Computed values

Measurements on Cu3Sn (phase not stated) find a formation enthalpy of -30.1 kJ/mol. Calculations on Cu3Sn (I4/mmm) with TM yield a formation energy from the elements of -0.04 eV/atom.
Calculations on PS3Sn (R-3) (ε_[11-20] = -1%, uniaxial) with GW (G₀W₀@PBE) yield a calculated VBM–CBM gap of 2.18 eV.
With optB88-vdW, we obtain for K3Lu3S2Se4 (C2/m) a hole eff. mass (directional harmonic avg.) of 0.432 m0.
Calculations on La2Ni4ZnGe3 (P-4m2) with MACE-MPA-0 (machine-learned potential) yield a compression modulus of 92 GPa.
Calculations on F6PbZn (R-3) (ε_[1-100] = +3%, uniaxial) with GGA-PBEsol (remark: without LO-TO splitting) yield a highest Γ-point phonon frequency of 524 cm^-1.
Calculations on B4TiY (P6/mmm) (lattice parameters set to YZrB4 values) with GGA-PBEsol yield a calculated VBM–CBM gap of 0.00 eV.
Calculations on BaO9Si4 (P-6c2) with GGA-PBEsol yield a static ε_r of 8.6.
Calculations on kesterite Ag2S4SiZn with r²SCAN (remark: without LO-TO splitting) yield a highest Γ-point phonon frequency of 496 cm^-1.
With GGA-PBEsol, we obtain for Pt3MgO6 (Cmmm) an atomic volume of 11.1 A^3/atom.
Experiment gives PdTe (P63/mmc) a volume of 21.17 Å³/atom (diffraction). Calculations on PdTe (palladium monotelluride) (P42/mmc) with r²SCAN yield an atomic volume of 27.3 A^3/atom.
With GGA-PBEsol, we obtain for CaO6SeSi (P312) a compression modulus of 133 GPa.
With r²SCAN, we obtain for NbNiCd (F-43m) a calculated density of 8.320 g/cm³, an average nearest-neighbour interatomic distance of 2.577 Å, an a of 5.951 Å and an avg. NN distance at the Cd site (4 neighbors) of 2.577 Å.
With r²SCAN, we obtain for Br4Cl2TeTl2 (I4/m) a calculated VBM–CBM gap of 2.36 eV.
With HSE03, we obtain for V3Se (Pm-3n) a DOS within ~0.2 eV of E_F of 0.524 states/eV per atom.
With r²SCAN, we obtain for Ca2NSnZn (P4/mmm) an atomic volume of 20.5 A^3/atom.
With r2SCAN+rVV10, we obtain for Au2F8Ni (C2/m) a maximum site-projected spin moment of 1.732 μB.